Computed values

Within r2SCAN meta-GGA, La2CuN3 (space group Immm, orthorhombic) is found to have a volume of 15 Å³ per atom.

Within PET-MAD-S 1.6 (machine-learned potential), Cd5BeS3Se3 (space group P3m1) is found to have a lowest zone-center optical phonon frequency (negative if imaginary) of 23.55 1/cm.

YBO3 (space group R-3c) was studied in SevenNet-l3i5 (machine-learned potential), where its K0 equals 136 GPa. As measured, YBO3 (monoclinic pseudo-vaterite, C2/c) has a bulk modulus of 164 GPa (high-pressure powder XRD).

Within PBEsol+D3(BJ)-ATM, SrGeCl6 (space group Fm-3m, cubic) is found to have a K0 of 28 GPa.

Ta3NbRu2 (space group P1, triclinic) was studied in HISS (remark: doubtful: it includes the strain energy of another functional's geometry), where its total-energy difference E − E(ordered Amm2) equals 8.141 meV/atom.

In2Al4N3Sb3 (space group Cm, monoclinic) (constrained to the In2Al4N3As3 lattice) was studied in HSE06 hybrid DFT, where its calculated E_gap equals 0.0 eV.

FeMn5 (space group P4/mmm, tetragonal) was studied in GGA-PBEsol (remark: doubtful), where its magnetization M equals 0.1 μB per atom.

Al5P3As2 (space group C2, monoclinic) was studied in r2SCAN meta-GGA, where its calculated E_gap equals 1.8 eV.